Q: What does r²SCAN give for La2Ni2SnSiN2 (P21/m) (superlattice with a 2 + 2 repeat)?
A: The V/N is 17 Å^3/atom.

Q: What does rev-vdW-DF2 give for SnPbO2 (Pm) (superlattice with a 1 + 1 repeat)?
A: The V/N is 19 Å^3/atom.

Task: estimate the PET-OMat-S (machine-learned potential) result for Ti2Nb2MoCo3 (P4/mmm) (superlattice with a 4 + 4 repeat).
Answer: V/N 15 Å^3/atom

Task: estimate the PBEsol result for Mn4Fe (I4/m).
Answer: V/N 11 Å^3/atom

Q: What does HSE06 give for Sr4BiSbBr2 (P2/m) (superlattice with a 1 + 1 repeat)?
A: The V/N is 38 Å^3/atom.

Task: estimate the SG4 result for CdPbP2 (I-42d).
Answer: V/N 26 Å^3/atom

Task: estimate the HSE06 result for BeMgCdSSe2 (Pmm2) (superlattice with a 1 + 1 repeat).
Answer: V/N 23 Å^3/atom

Q: What does PBEsol give for SrPt3B (P4mm)?
A: The V/N is 16 Å^3/atom.

Task: estimate the MACE-MPA-0+D3(BJ) (machine-learned potential) result for Y2H2ClI3 (P3m1).
Answer: V/N 24 Å^3/atom

Task: estimate the PBEsol result for VAgAu (Cm) (superlattice with a 1 + 1 repeat).
Answer: V/N 16 Å^3/atom

Task: estimate the r²SCAN result for ThSi2-type USi2.
Answer: V/N 18 Å^3/atom
Experimentally, it has a volume of 18.14 Å³/atom (diffraction).

Q: What does MACE-MPA-0 (machine-learned potential) give for post-perovskite NaZnF3?
A: The V/N is 12 Å^3/atom.
As measured, NaZnF3 (Pnma) has a volume of 11.72 Å³/atom (293 K, diffraction).

Q: What does r²SCAN give for AuNiO2 (R-3m)?
A: The V/N is 11 Å^3/atom.

Q: What does HISS give for HfZrTiAlN (Pmma) (superlattice with a 2 + 2 repeat)?
A: The V/N is 16 Å^3/atom.

Q: What does HSE06 give for HfZrNb4N2 (P21/m) (superlattice with a 2 + 2 repeat)?
A: The V/N is 15 Å^3/atom.

Q: What does PET-OMAD-S (machine-learned potential) give for Al2SnBi2 (I4/mmm)?
A: The V/N is 26 Å^3/atom.